DFT results

DFT-PBEsol run on Mg₄ZnO₅ (C2/m) finished: calculated electronic band gap = 3.4 eV
DFT-PBEsol run on CsKSe3 (Cm) finished: average distance from Cs to its 7 nearest neighbors = 3.524 Å
DFT-PBEsol run on CdHgZnTe₃, film with its surfaces parallel to the (010) planes, thickness ≈ 9 Å, indexed as {100} in the underlying tetragonal cell, Se substituted for the outermost Te finished: ionisation energy = 5.4 eV
PET-MAD-S 1.6 (machine-learned potential) run on zinc-blende ZnS (F-43m) finished: average volume per atom = 20 Å^3/atom; vs experimental value: volume = 20.51 Å³/atom (diffraction)
DFT (LDA) run on Ge₂AsP (Cm), 2D form, 1-layer finished: calculated direct band gap = 1.532 eV
DFT-PBE run on Zr₂GeSiO₈ (I-4), point defect V_Zr⁰ (site 2 of 2), supercell of 24 atoms finished: total spin moment ms of the cell = 1.999 Bohr magnetons, highest spin moment of any atom = 0.747 Bohr magnetons
DFT-PBE run on carobbiite (KF), (001) facet, slab thickness = 21.2 Å finished: CBM depth below vacuum = 0.7 eV
DFT-PBE run on Zr2RuFeSe2 (R3m) (remark: without LO-TO splitting) finished: highest-frequency Γ mode without LO–TO splitting = 254 cm^-1
HSE06+D3(BJ)-ATM run on YAlO₃ (Imma), point defect V_O⁰ (5-fold site), supercell of 40 atoms finished: calculated maximum bandgap in the neighbourhood of the Fermi energy = 3.281 eV, calculated occupied-unoccupied gap = 2.669 eV
PBE0@PBE run on Li₄NH (I4₁/a) finished: calculated electronic band gap = 3.8 eV
DFT-r2SCAN run on ZrHf3O8 (Cmmm), (100) surface, 6.8 Å film finished: ionisation energy = 7.7 eV
LAK run on double perovskite Sr₂AlTaO₆ (Fm-3m), point defect Sr_Ta⁰, supercell of 40 atoms finished: calculated maximum bandgap in the neighbourhood of the Fermi energy = 4.066 eV, calculated occupied-unoccupied gap = 0.000 eV
vdW-DF run on NiBrI (R3m) finished: calculated maximum bandgap in the neighbourhood of the Fermi energy = 0.400 eV, calculated occupied-unoccupied gap = 0.400 eV
DFT (LDA) run on Na₂SbNbO₆ (Fm-3m) finished: E_form = -2.3 eV atom⁻¹
DFT-PBEsol run on HfSnGe₂Si₂N₈ (P1) (remark: doubtful) finished: E_form = -0.6 eV atom⁻¹
DFT-PBEsol run on CuAlTe₂ (R3m) finished: D(E) averaged from about 0.4 eV below to about 0.4 eV above EF = 0.135 states/eV per atom
DFT-HSE06 run on Ge₂SbAlSe₅ (P3m1), 2D form, 1-layer (remark: doubtful) finished: CBM depth below vacuum = 4.9 eV
DFT-PBEsol run on CaPbF4 (P21/m), (010) surface, 3.8 Å film finished: CBM depth below vacuum = 2.0 eV
DFT-HSE06 run on GaAl₂B₂N₅ (R3m), point defect Si_B (site 2 of 2), 25% Si doping (remark: doubtful) finished: total spin moment ms of the cell = 0.440 Bohr magnetons, highest spin moment of any atom = 0.065 Bohr magnetons
DFT-PBE run on NbB2 (Cmmm) finished: average volume per atom = 9 Å^3/atom
DFT-PBE run on L10 MnGa, (110) facet, slab thickness = 7.7 Å finished: average nearest-neighbor distance = 2.625 Å, film thickness measured between the outermost atomic centers = 6.077 Å, minimum interatomic distance = 2.592 Å
PET-OMAD-S (machine-learned potential) run on HfZr₂TiN₂ (Amm2), (010) facet, slab thickness = 3.8 Å finished: γ_surf = 2.2 J/m2
DFT-PBE run on Bi₂AlFeO₆ (R3), point defect Cd_Fe, 1 of 4 replaced (remark: not the ground state) finished: total spin moment ms of the cell = 14 Bohr magnetons, highest spin moment of any atom = 3.901 Bohr magnetons
DFT (LDA) run on bcc Fe (Im-3m), (001) surface, 8.5 Å film finished: D(E) averaged from about 0.2 eV below to about 0.2 eV above EF = 1.482 states/eV per atom, DOS spin polarization near EF = -29.82 %, highest spin moment of any atom = 2.865 Bohr magnetons